C10H12CdN10O12 (P-1): calculated and measured properties

Volume
- calculated, r2SCAN+rVV10: 9.39 Å³/atom
- experiment: 10.02 Å³/atom (295 K, diffraction)